First-principles data

Q: What does PBEsol + spin-orbit coupling give for Zr4InSnC2 [P-6m2]?
A: The phonon energy at which the cumulative resistivity at 77 K reaches 50% of its total is 13 meV.

Task: estimate the DFT (r2SCAN) result for InY2SbO7 [Imma].
Answer: highest infrared-active longitudinal optical mode frequency 795 cm^-1

Task: estimate the DFT (r2SCAN) result for niobium(IV) oxide (NbO2) [C2/m] (at 300 K).
Answer: lattice contribution to the thermal conductivity parallel to a 10 W/mK, LTC along the b-axis 14 W/mK and lattice thermal conductivity along the c axis 9.3 W/mK
As measured, NbO2 (I41/a) has a thermal conductivity of 3 W/(m K) (film, 68 nm, in the basal plane, 295 K, time-domain thermoreflectance) and a thermal conductivity of 2.9 W/(m K) (film, 52 nm, along c, 295 K, time-domain thermoreflectance).

Q: What does DFT (r2SCAN) give for langasite-type strontium tantalum gallium silicate?
A: The mean vibrational wavenumber of the Sr sublattice is 132 cm^-1, the mean vibrational wavenumber of the Ga sublattice is 251 cm^-1, the mean vibrational wavenumber of the Ta sublattice is 173 cm^-1, the mean vibrational wavenumber of the Si sublattice is 588 cm^-1 and the mean vibrational wavenumber of the O sublattice is 472 cm^-1.

Q: What does DFT (r2SCAN) give for orthorhombic lanthanum scandium oxide (at 300 K)?
A: The median free path ℓ of the phonons that carry heat is 72 nm, the median group velocity of heat-carrying phonons is 3.3 km/s and the thermal-conductivity-weighted median phonon lifetime is 19 ps.

Task: estimate the DFT (r2SCAN) result for zinc monosulfide (ZnS) [P3m1] (remark: signs depend on the cell's orientation).
Answer: linear electrooptic coefficient r33 (electronic only) -1.55 pm/V, linear electrooptic coefficient r13 (electronic only) 0.70 pm/V, linear electrooptic coefficient r51 (electronic only) 0.70 pm/V and linear electrooptic coefficient r22 (electronic only) 0.00 pm/V

Q: What does r2SCAN + spin-orbit coupling give for p-type transport in WBa2O5 [Pnma] (remark: The holes are so heavy that they may hop rather than move in bands, which the calculation assumes)?
A: The S (300 K, doping 1e+18 cm⁻³) is 743 μV K⁻¹, the S (300 K, doping 1e+19 cm⁻³) is 545 μV K⁻¹, the S (300 K, doping 1e+20 cm⁻³) is 347 μV K⁻¹ and the S (300 K, doping 1e+21 cm⁻³) is 157 μV K⁻¹.

Q: What does HSE06 + spin-orbit coupling give for kesterite SnZnCuAgSe4?
A: The 600 K conductivity-to-relaxation-time ratio (undoped) is 0.0025 ×10¹⁸ per Ω m s and the 900 K conductivity-to-relaxation-time ratio (undoped) is 0.052 ×10¹⁸ per Ω m s.

Task: estimate the DFT (r2SCAN) result for CaGaO(BO3) [Ccc2] (remark: signs depend on the cell's orientation).
Answer: ionic Pockels tensor component r33^ion 0.74 pm/V, ionic Pockels tensor component r23^ion -0.44 pm/V, ionic Pockels tensor component r42^ion -0.39 pm/V, ionic Pockels tensor component r13^ion -0.18 pm/V and ionic Pockels tensor component r51^ion -0.17 pm/V

Q: What does r2SCAN + spin-orbit coupling give for n-type carriers in ordered Mg0.25Zn0.75S [Pm]?
A: The S (300 K, doping 1e+18 cm⁻³) is -298 μV K⁻¹, the S (300 K, doping 1e+19 cm⁻³) is -124 μV K⁻¹ and the S (300 K, doping 1e+20 cm⁻³) is -33 μV K⁻¹.

Task: estimate the r2SCAN+rVV10 result for Y4AgBiS8 [R3m].
Answer: mean onsite force constant of the silver atoms 35 N/m, mean onsite force constant of the yttrium atoms 143 N/m, mean onsite force constant of the bismuth atoms 119 N/m and mean onsite force constant of the sulfur atoms 105 N/m

Q: What does DFT (r2SCAN) give for ZnCu2SiTe2Se2 [Fmm2] (at 600 K)?
A: The intragranular κ_lat along the a axis (grain size 100 nm) is 1.6 W/mK, the lattice thermal conductivity κL of an individual 100 nm crystallite along the b axis is 1.7 W/mK and the intragrain lattice thermal conductivity along c for a grain size of 100 nm is 1.3 W/mK.

Task: estimate the r2SCAN+rVV10 result for BiSr3N [P6_3/mmc] (at 300 K).
Answer: median speed of heat-carrying phonons along the lowest-κ direction 1.4 km/s and median heat-carrier lifetime in the least thermally conductive direction 13 ps

Task: estimate the HSE06 + spin-orbit coupling result for n-type carriers in Ag2Ba2AsP [P-6m2].
Answer: S (900 K, doping 1e+18 cm⁻³) -150 μV K⁻¹, S (900 K, doping 1e+19 cm⁻³) -516 μV K⁻¹, S (900 K, doping 1e+20 cm⁻³) -339 μV K⁻¹ and S (900 K, doping 1e+21 cm⁻³) -161 μV K⁻¹

Task: estimate the DFT (r2SCAN) result for Ga2Se2S [Cc].
Answer: highest infrared-active longitudinal optical mode frequency 415 cm^-1

Task: estimate the r2SCAN+U result for CrTlF4 [C2/c].
Answer: one-dimensional rms displacement of Tl atoms at 298 K 0.176 angstrom, one-dimensional rms displacement of Cr atoms at 298 K 0.082 angstrom and one-dimensional rms displacement of F atoms at 298 K 0.126 angstrom

Q: What does DFT (r2SCAN) give for AlSrON [Pca2_1] (at 300 K)?
A: The ω at 50% κph accumulation (100 nm grains) is 89 cm^-1 and the ω at 90% κph accumulation (100 nm grains) is 478 cm^-1.

Q: What does HSE06 + spin-orbit coupling give for n-type carriers in NH4AgMoS4 [I-4]?
A: The S (300 K, doping 1e+18 cm⁻³) is -586 μV K⁻¹, the S (300 K, doping 1e+19 cm⁻³) is -389 μV K⁻¹, the S (300 K, doping 1e+20 cm⁻³) is -201 μV K⁻¹ and the S (300 K, doping 1e+21 cm⁻³) is -82 μV K⁻¹.

Task: estimate the DFT (r2SCAN) result for Cu2SiSeS2 [Imm2] (at 300 K).
Answer: lattice contribution to the thermal conductivity parallel to a 6.2 W/mK, LTC along the b-axis 4.5 W/mK and lattice thermal conductivity along the c axis 4.1 W/mK

Task: estimate the r2SCAN + spin-orbit coupling result for holes in Be2Ge2As3P [C2] (remark: The undoped crystal's own electrons and holes change the coefficient by 10 μV/K or more up to 10¹⁸ per cm³ at 900 K, and the second set's often at heavier doping and lower temperature too. Those values hang on the gap, and on giving electrons and holes the same relaxation time. r2SCAN usually makes a gap too narrow. HSE06 gives these bands a gap of 1.24 eV).
Answer: S (600 K, doping 1e+18 cm⁻³) 542 μV K⁻¹, S (600 K, doping 1e+19 cm⁻³) 349 μV K⁻¹, S (600 K, doping 1e+20 cm⁻³) 181 μV K⁻¹ and S (600 K, doping 1e+21 cm⁻³) 69 μV K⁻¹

Task: estimate the r2SCAN + spin-orbit coupling result for n-type carriers in ZnYAsO [P4/nmm].
Answer: S (900 K, doping 1e+18 cm⁻³) -772 μV K⁻¹, S (900 K, doping 1e+19 cm⁻³) -575 μV K⁻¹, S (900 K, doping 1e+20 cm⁻³) -378 μV K⁻¹ and S (900 K, doping 1e+21 cm⁻³) -193 μV K⁻¹

Task: estimate the r2SCAN + spin-orbit coupling result for p-type transport in NaCsTe [P4/nmm].
Answer: S (600 K, doping 1e+18 cm⁻³) 602 μV K⁻¹, S (600 K, doping 1e+19 cm⁻³) 405 μV K⁻¹, S (600 K, doping 1e+20 cm⁻³) 218 μV K⁻¹ and S (600 K, doping 1e+21 cm⁻³) 107 μV K⁻¹

Task: estimate the r2SCAN+U and HSE06 result for Fe2ZnF6 [P4_2/mnm].
Answer: highest infrared-active longitudinal optical mode frequency 533 cm^-1

Task: estimate the DFT (r2SCAN) result for gallium antimonate (GaSbO4) [I4_1md].
Answer: longitudinal e_max 0.11 C m⁻², piezoelectric coefficient d33 maximized over crystal orientation 0.3 pC/N, highest piezoelectric d constant for shear deformation 0.2 pC/N, absolute value of the hydrostatic piezoelectric modulus dh 0.2 pC/N, maximum g33 over all directions 3.0 mV m/N and maximum thickness-mode electromechanical coupling coefficient k_t² 0.0 %

Q: What does DFT (r2SCAN) give for wurtzstannite CZGeS?
A: The largest linear electro-optic coefficient is 3.90 pm/V, the (n³r)_max is 89.1 pm/V and the largest n³r divided by the dielectric constant along the field is 8.70 pm/V.

Task: estimate the DFT (r2SCAN) result for zircon-type thulium orthovanadate (at 300 K).
Answer: lattice contribution to the thermal conductivity parallel to a 6.9 W/mK, LTC along the b-axis 6.9 W/mK and lattice thermal conductivity along the c axis 8.6 W/mK

Q: What does HSE06 + spin-orbit coupling give for n-type carriers in SnBeAg2S4 [I-4]?
A: The peak thermoelectric power factor per relaxation time at 300 K is 1.9 ×10¹⁰ W/(m K² s), the peak thermoelectric power factor per relaxation time at 600 K is 5.3 ×10¹⁰ W/(m K² s) and the peak thermoelectric power factor per relaxation time at 900 K is 12 ×10¹⁰ W/(m K² s).

Q: What does r2SCAN+rVV10 give for molybdenum tetrafluoride oxide (MoOF4) [P2_1/c]?
A: The constant-volume specific heat capacity at 298 K is 0.617 J/(g K).

Task: estimate the PBEsol+U result for V4SrO9 [P4/n].
Answer: frequency of the strongest IR mode 544 cm^-1, integrated molar absorption coefficient of the strongest IR band 5057 km/mol, infrared intensity sum 8954 km/mol and highest infrared-active longitudinal optical mode frequency 1061 cm^-1

Task: estimate the DFT (r2SCAN) result for double perovskite OsInSr2O6 (at 600 K).
Answer: ω at 50% κph accumulation 61 cm^-1 and ω at 90% κph accumulation 372 cm^-1

Q: What does DFT (r2SCAN) give for Zr3NiO [Cmcm]?
A: The bulk resistivity at room temperature is 68.0 μΩ cm.

Q: What does DFT (r2SCAN) give for ZrCuSiAs-type ZnLaAsO [P4/nmm]?
A: The high-frequency dielectric constant is 8.84, the ionic permittivity is 15.3, the index of refraction (n) is 2.97, the optical birefringence is 0.406, the normal-incidence reflectivity from ε∞ is 0.247 and the electronic polarizability volume is 13.2 Å³ per formula unit.